rhombohedral ordered Hf₀.₅Ti₀.₅N (R3̄m) | DFT-HSE06 | theoretical band-gap energy 0.0 eV
Sc2RuNi (P4/mmm) | DFT-PBEsol | ΔEf -0.6 eV/atom
tetragonal Ta₂Co (I4/mcm) | DFT-PBEsol | phonon contribution to the basal-plane electrical resistivity at 300 K 38.45 μΩ·cm | phonon-induced electrical resistivity in the c direction at 300 K 38.77 μΩ·cm | electron-phonon coupling constant λ 0.442 | average distance an electron travels between collisions at 300 K 3.485 nm
chalcopyrite copper gallium diselenide (I4̄2d), at 2 GPa | DFT-r2SCAN | volume per atom 21 Å3/atom [measured: CuGaSe2 (I-42d) at ambient pressure: volume 21.76 Å³/atom (293 K, diffraction)]